Simulation summary

## Ca3Mg3Gd2 [R-3m]
PBEsol results
maximum spin magnetic moment on a single atom: 6.930 μB

## MgSiN2 [P3m1]
PET-OMat-S (machine-learned potential) results
compression modulus: 145 GPa
measured: MgSiN2 (Pna21): bulk modulus = 184 GPa (powder)

## MgZnSSe [P3m1]
r2SCAN results
remark: doubtful: it includes the strain energy of another functional's geometry
ΔE_f: -1.25 eV per atom

## paraelectric hexagonal YMnO3
PBE results
lattice constant a: 3.606 Å
unit cell dimension c: 11.32 Å
calculated density: 4.999 g/cc
mean nearest-neighbour distance: 1.999 Å
measured: YMnO3 (hexagonal, P63cm): density = 5.14 g/cm³ (single crystal)

## InGaAlN3 [P3m1]
PET-OMAD-S (machine-learned potential) results
ΔE_f: -0.62 eV per atom

## CuSnO2, atomically thin sheet
MACE-MPA-0 (machine-learned potential) results
average two-dimensional elastic modulus E_2D: 46.63 N/m

## Li2HCl [R-3m], uniaxial [1-100] strain of +3%
PBEsol results
lowest optical-branch frequency at the BZ center (negative for an imaginary mode): 188.3 cm⁻¹
mean clamped-ion dielectric constant: 3.484

## TiSSe [P3m1], on the lattice of HfSSe
HSE06 results
calculated E_g: 0.84 eV

## 2H-WSe2 [P6_3/mmc], (0001) plane strained biaxially by +1%
LDA results
remark: without LO-TO splitting
top zone-centre optical mode: 308 cm⁻¹
measured: unstrained WSe2 (P63/mmc): highest zone-centre phonon = 310 cm⁻¹ (resonant Raman scattering)

## InSbSe2Te [R3m]
PBE+D3(BJ) results
mean atomic volume: 27.2 Å³ per atom

## TiSiO4 [P2], (001) in-plane biaxial strain of +3.6%, no out-of-plane cell relaxation
revTPSS results
remark: doubtful
CBM effective mass: 7.00 m_e

## ordered GaTe0.5Se0.5 [R3m], uniaxial [1-100] strain of +2.25%
revPBE+D3 results
lowest optical-branch frequency at the BZ center (negative for an imaginary mode): 48.91 cm⁻¹

## Ti2MoCN2 [P3m1]
PET-MAD-S 1.6 (machine-learned potential) results
lowest optical-branch frequency at the BZ center (negative for an imaginary mode): 112.7 cm⁻¹

## sphalerite ZnSe
GW (G₀W₀@PBEsol) results
calculated E_g: 2.06 eV
measured: band gap = 2.7 eV (bulk)

## hexagonal Mg2Ni [P6222]
SevenNet-0 (machine-learned potential) results
mean atomic volume: 17.1 Å³ per atom
measured: volume = 17.25 Å³/atom (diffraction)

## 2H-GaP
PBE+D3(BJ) results
mean atomic volume: 20.2 Å³ per atom
measured: GaP (F-43m): volume = 20.24 Å³/atom (diffraction)

## RuP2 [Pnnm], on the lattice of RuAs2
LDA results
Debye temperature Θ_D from the average sound velocity: 569.4 K

## BaGe2O5 [P-1]
HSE06@PBE results
calculated minimum direct band gap: 4.032 eV

## ZrTaCN [P4/mmm], uniaxial [001] strain of +0.8%
r2SCAN results
average Poisson strain: -0.116 %

## KFe2Sb2 [I4/mmm], on the lattice of KFe2As2
PBE results
magnetic moment per atom: 0.61 μB/atom

## Ta5Al2C3 [R-3m]
SevenNet-l3i5 (machine-learned potential) results
mean atomic volume: 13.9 Å³ per atom

## Ga4Al4P7As [P3m1], +0.5% uniaxial strain along [0001]
PBEsol results
average Poisson strain: -0.094 %

## CuGaTe2 [P4/mmm]
PET-OMat-S (machine-learned potential) results
mean atomic volume: 23.1 Å³ per atom

## InGa2PAs2 [Imm2]
PET-OMAD-S (machine-learned potential) results
Debye temperature Θ_D from the average sound velocity: 291.4 K